We ran GGA-PBE on monoclinic WZnSr2O6 (-0.75% biaxial strain in the (001) plane) and found that its lattice parameter a is 5.634 angstrom, its lattice constant b is 5.635 angstrom, its unit-cell parameter c is 9.846 angstrom, its density ρ is 6.740 g/cc, its avg. NN distance r_NN is 2.072 angstrom and its minimum first-shell distance around W is 1.933 angstrom. As measured, WZnSr2O6 (P21/c) has a = 5.632 Å (powder XRD, on the paper's own axes).